Calculations on CdZn5S4Se2 (P3m1) (at 1 GPa) with GGA-PBEsol (remark: without LO-TO splitting) yield a highest phonon wavenumber at q = 0 (without LO–TO splitting) of 344 cm-1. With r²SCAN, we obtain for Mn3Pt2 intermetallic (P4/mmm) (-1% uniaxial deformation along [100]) (remark: not the ground state) a DOS within ~0.2 eV of E_F of 0.360 states/eV per atom, a near-E_F spin polarization of -32.93 % and a largest atomic spin magnetic moment of 4.179 μB. With PET-OMAD-S (machine-learned potential), we obtain for TaV3Pt4 intermetallic (I4/mmm) an E_f of -0.60 eV per atom. With GGA-PBEsol, we obtain for MgCd2S2Te (P3m1) (external pressure of 3 GPa) an atomic volume of 25.6 A^3/atom. With r2SCAN-L, we obtain for Mo2WRh5 intermetallic (Amm2) a DOS within ~0.4 eV of E_F of 0.813 states/eV per atom. Calculations on ZnIn2Se4 (P-42m) (+1% biaxial strain in the (001) plane) with GW (G0W0 from r2SCAN) yield a calculated E_g (direct) of 1.982 eV. Measurements on unstrained ZnIn2Se4 (alloy, I-42m) find a smallest direct gap of 1.82 eV. With MACE-MPA-0 (machine-learned potential), we obtain for RbK2TaSe4 (rubidium potassium tantalum selenide) (I-42m) (remark: doubtful: the cell is unstable against strain in DFT) an elastic constant C11 of 29.75 GPa, an elastic constant C12 of 11.76 GPa, an elastic constant C13 of 9.10 GPa, an elastic constant C33 of 22.53 GPa and an elastic constant C44 of 3.34 GPa. Calculations on wurtzite magnesium selenide (P6_3mc) with HSE06 yield a calculated energy band gap of 3.67 eV. In the lab, MgSe (zinc blende, F-43m) shows a band gap of 4.05 eV (300 K). Calculations on Ba2CoSi (barium cobalt silicide) (R3m) with PBEsol+SOC yield a DOS within ~0.2 eV of E_F of 1.208 states/eV per atom. With rVV10, we obtain for vanadium ditelluride (P-3m1) a D_calc of 6.366 g/cm³, a mean nearest-neighbor separation of 2.743 angstrom, a unit cell dimension a of 3.751 angstrom, a cell length c of 6.552 angstrom and a ⟨d⟩ from the V site to its 6 NNs of 2.743 angstrom. In the lab, it shows a = 3.689, c = 6.405 Å (CdI2 type). Calculations on Mn2CrSn intermetallic (F-43m) with r²SCAN (remark: without LO-TO splitting) yield a highest phonon wavenumber at q = 0 (without LO–TO splitting) of 210 cm-1. Calculations on InAs (P4/nmm) with r2SCAN+rVV10 yield a minimum optical phonon frequency ω_min at the Γ point (imaginary modes negative) of 56.90 cm-1. With r²SCAN, we obtain for silicon disulfide (Pna2_1) (under biaxial strain of -0.75% in the (001) plane) an E_strain of 0.597 meV per atom and an average of the two in-plane principal stresses (tension taken as positive) of -0.588 GPa. With r²SCAN, we obtain for In5As3O3 (Pmm2) a D_calc of 5.005 g/cm³, a mean nearest-neighbor separation of 2.236 angstrom, a unit cell dimension a of 3.971 angstrom, a b-axis lattice constant of 12.05 angstrom, a cell length c of 5.874 angstrom and an average nearest-neighbor distance around O (CN = 2) of 2.084 angstrom. Calculations on molybdenum trifluoride (C2/m) with r²SCAN (remark: doubtful: it includes the strain energy of another functional's geometry) yield an E_f of -2.45 eV per atom. With HSE06, we obtain for Mg2Zn2HfSnO8 (C2/m) (remark: doubtful) a hole eff. mass (directional harmonic avg.) of 1.190 m₀.